DFT results

WC gives ScS$_{4}$ (scandium sulfide) in No. 124 a formation energy from the elements of -0.87 eV per atom.
LDA predicts that delafossite CuInO2 in R-3m (remark: without LO-TO splitting) has a highest optical phonon frequency at Γ of 684 cm⁻¹. In experiments on CuInO2 (R-3m), the highest zone-centre phonon is 678 cm⁻¹ (3-layer polytype, powder, Raman).
M11 predicts that ordered In$_{0.625}$Ga$_{0.375}$As in No. 25 has a calculated electronic band gap of 4.14 eV.
GFN1-xTB (tight binding) predicts that intermetallic Ag$_{7}$Cu in No. 225 has an incompressibility of 109 GPa.
LAK predicts that In$_{3}$Al$_{3}$P$_{2}$N$_{3}$Sb in No. 25 has a calculated electronic band gap of 0.00 eV.
PET-MAD-S 1.6 (machine-learned potential) gives CaSF6 in C2/m a formation energy from the elements of -2.43 eV per atom.
HSE06+D3(BJ) gives C$_{14}$H$_{10}$Br$_{4}$FeS$_{9}$ in No. 2 a magnetization M of 0.13 μB per atom.
PBEsol gives intermetallic Co$_{2}$Ir$_{3}$Al$_{4}$ in No. 47 a mean atomic volume of 16.2 Å³ per atom.
PBEsol gives YUO$_{4}$ (yttrium uranium oxide) in No. 141 (remark: without LO-TO splitting) a highest optical phonon frequency at Γ of 605 cm⁻¹.
r²SCAN predicts that PtLa$_{4}$SeS$_{2}$ in No. 65 has a mean atomic volume of 27.2 Å³ per atom.
PBEsol+DMFT predicts that C2 Fe2 Sm1 in I4/mmm, No. 139 has a maximum long-time d-shell magnetic moment in the paramagnetic phase of 0.132 μ_B, a largest instantaneous d-electron local moment of 1.690 μ_B and a quasiparticle mass enhancement factor m*/m$_{b}$ of 1.207.
MACE-MPA-0 (machine-learned potential) predicts that Ag$_{2}$Sb$_{2}$MnSe$_{6}$ in No. 5 (C2 order with 44% unlike pairs) has a formation energy from the elements of -0.25 eV per atom.